Compound; Symmetry; Case; expt.; Functional; Remark; Result
ordered In0.5Al0.5Sb; P3m1; ε_[11-20] = -1%, uniaxial; -; DFT (PBEsol); -; softest optical mode frequency at q = 0 (negative if unstable) 34.85 cm^-1
SiO2; R32; -; SiO2 (amorphous, fused silica): band gap = 9.0 eV (298 K); mBJ; -; theoretical E_gap 8.96 eV
Zr2HfN3; I4/mmm; -; -; SevenNet-0 (machine-learned potential); without LO-TO splitting; highest optical phonon frequency at Γ 444 cm^-1
ceria (CeO2); Fm-3m; +4.5% shear strain between [110] and [001]; unstrained CeO2 (Fm-3m): static permittivity = 26 (bulk); DFT (PBE); -; static dielectric constant κ 31.5
MoTi3Si4; Pm; -; -; PET-OMAD-S (machine-learned potential); -; volume 14.3 Å³/atom
Mo3W3Ta; Cm; -0.5% (001) biaxial strain; -; EAM (force field); -; volume 16.0 Å³/atom
SnC; P63mc; ε_[1-100] = -3%, uniaxial; -; HSE03; -; theoretical minimum vertical band gap 1.505 eV
InCu2Ag; P4/mmm; -; -; DFT-LDA; -; volume 14.7 Å³/atom
PbSe; Cmcm; -; PbSe (Fm-3m): volume = 28.45 Å³/atom (120 K, diffraction); rVV10; -; volume 29.9 Å³/atom
AlGa2PAs2; Cm; +2% (001) biaxial strain, out-of-plane dimension fixed; -; DFT (PBEsol); -; "mean NN distance 2.421 Å; shortest bond length from Ga to its first coordination sphere 2.379 Å; maximum first-shell bond length around gallium 2.495 Å"
AlB2-type HfB2; -; -; -; rSCAN; -; density of states within about 0.2 eV of the Fermi energy 0.091 states/eV per atom
InBPAs; R3m; -; -; PBE+D3(BJ); -; "elastic stiffness constant C33 213.9 GPa; elastic stiffness constant C44 40.34 GPa; isotropic Poisson ratio (VRH) 0.259; HV (empirical estimate) 6.909 GPa; polycrystalline longitudinal sound velocity 5.358 km s⁻¹; speed of sound (shear waves, polycrystal) 3.054 km s⁻¹"
Mg2SnSe3; Immm; on the lattice of Mg2SnS3; -; DFT (PBE); -; harmonic mean of the directional hole effective masses 0.173 m₀
MgSnO2; P4/nmm; -; -; AM05; -; theoretical E_gap 1.85 eV
ordered PtS0.75Se1.25; P3m1; -2.4% (0001) biaxial strain; -; rev-vdW-DF2; -; "density of states within about 0.4 eV of the Fermi energy 0.192 states/eV per atom; elastic strain energy 11.44 meV per atom; mean in-plane stress σ∥ (positive = tensile) -3.847 GPa"
CuNaTe; P4/nmm; -; -; PET-OMAD-S (machine-learned potential); -; E_form -0.45 eV atom⁻¹
R-phase FeBiO3; -; -1.2% (0001) biaxial strain; -; DFT (PBEsol); doubtful; conduction-band effective mass 5.57 m₀
ordered CdSe0.25Te0.75; P3m1; -; -; HSEsol; -; theoretical minimum vertical band gap 0.998 eV
ThSe2; Pnma; -; -; DFT (PBEsol); -; softest optical mode frequency at q = 0 (negative if unstable) 41.86 cm^-1
LaYAl2O6; P4/mmm; -; -; SevenNet-l3i5 (machine-learned potential); without LO-TO splitting; highest optical phonon frequency at Γ 746 cm^-1
VMgSrO4; I4mm; -; -; DFT (PBEsol); -; "density of states within about 0.2 eV of the Fermi energy 0.336 states/eV per atom; spin polarisation of the electronic states near the Fermi level 83.76 %; maximum local spin moment 0.759 μ_B"
TaReAs3; Cm; +2% (100) biaxial strain; -; SevenNet-l3i5 (machine-learned potential); -; "elastic strain energy 8.347 meV per atom; mean in-plane stress σ∥ (positive = tensile) 3.576 GPa"
AuRb; Pm-3m; -3% (001) biaxial strain; -; WC; -; theoretical E_gap 0.00 eV
BaCu3Ga4; P4/mmm; +0.5% biaxial strain in the (001) plane; -; PET-OMat-S (machine-learned potential); -; volume 19.4 Å³/atom
WMoS4; P-6m2; at 1 GPa; -; PBE+D3(BJ); -; volume change -1.789 %
LaHfSr2O6; Fm-3m; -; -; DFT-LDA; -; volume 15.6 Å³/atom
AlInMgO4; R3m; -; -; r2SCAN meta-GGA; -; softest optical mode frequency at q = 0 (negative if unstable) 124.2 cm^-1
AlIn3P3As; P3m1; +1.5% strain along [0001], no Poisson relaxation; -; HSE06 hybrid DFT; -; theoretical minimum vertical band gap 1.234 eV
AlSc3Zn2O8; R-3m; -1% (0001) biaxial strain; -; DFT (PBEsol); -; "elastic strain energy 2.646 meV per atom; mean in-plane stress σ∥ (positive = tensile) -3.519 GPa"
Sn3Ge; C2/c; -1.2% biaxial strain in the (001) plane; -; DFT (PBEsol); -; volume 24.5 Å³/atom
HfZrSr2O6; P4/mmm; -; -; DFT (PBEsol); -; volume 13.9 Å³/atom
zinc-blende InP; F-43m; -; volume = 25.27 Å³/atom (diffraction); RPBE; -; volume 27.1 Å³/atom